Compound	Symmetry	Case	experiment	Functional	Remark	Calculated band gap [eV]
trigonal In2Au2Sb	P-3m1	+2% (0001) biaxial strain	-	DFT-PBEsol	-	0.0
hexagonal FeCr2N	P6_3/mmc	-	-	TM	-	0.0
tetragonal Sn5S2SeTe2	I4mm	constrained to the Ge5S2SeTe2 lattice	-	mTASK	-	0.0
orthorhombic Mg4Cd4Se7Te	Pmm2	-	-	SOGGA	-	1.1
monoclinic Ga6PAs5	C2	+3% strain applied along the [100] axis	-	GW (G₀W₀@PBEsol)	-	1.2
C12H8AgN5S3	C2	-	-	r2SCAN+D3(BJ)	-	0.0
Gd3S2F4	I4/mmm	+3% uniaxial strain along [001], other dimensions held	-	DFT-HSE06	-	0.0
NaSbO3	Cmcm	+2% uniaxial strain along [010], other dimensions held	unstrained NaSbO3 (ilmenite, R-3): band gap 3.6 eV	optB88-vdW	-	0.9
L12 Pt3V	-	-	-	PBEsol+SOC	-	0.0
monoclinic HfSn3SSe7	Cm	[010] axis strained by +1%, remaining dimensions unchanged	-	HISS	-	0.8
tetragonal InAuF5	P4/n	-	-	HSE06+D3(BJ)	doubtful: a missing or small moment may come from starting with too little spin, or none	0.0
Cs2PbO2	P-1	-	-	DFT-PBEsol	-	1.8
orthorhombic sodium disulfide (NaS)	Cmce	sheared by +1.5% between the [100] and [010] axes	-	PBE0	-	3.7
orthorhombic TaBiBa2O6	Pmm2	-3% strain applied along the [010] axis	TaBiBa2O6 (R-3): band gap 3.2 eV (film, 40 nm, optical absorption)	rSCAN	-	2.2
hexagonal strontium nickelate	P6_3/mmc	pressurized to 6 GPa	-	GW (G₀W₀@HSE06)	-	3.8
monoclinic C7Cl5N	Pc	-	-	GW (G₀W₀@r2SCAN)	-	5.5
triclinic ordered AlSe0.25S0.75	P1	constrained to the Ga4SeS3 lattice	-	rev-vdW-DF2	-	1.2
W3MoS8	Imm2	-3% biaxial strain in the (010) plane	Mo0.25W0.75S2 (alloy, P63/mmc): band gap 2.27 eV (1 layer, 300 K, scanning tunnelling spectroscopy)	HSEsol	-	1.6
C8H8O2Te2	P-1	-	-	HSE06+D3(BJ)	-	0.9
AuCd-type PtMo	-	-1.5% (001) biaxial strain	-	DFT-HSE06	-	0.0
tetragonal In2Zn5S8	I-4m2	-	In2Zn5S8 (hexagonal): band gap 2.84 eV	PBEsol0	-	3.2
La4CoAg2	C2/m	at 4 GPa	-	WC	-	0.0
triclinic In2ZnMg3P2N8	P1	constrained to the Mg3ZnGa2P2N8 lattice	-	r2SCAN+D3(BJ)	-	2.8
trigonal Mo4Nb5	P-3m1	-	-	DFT-HSE06	-	0.0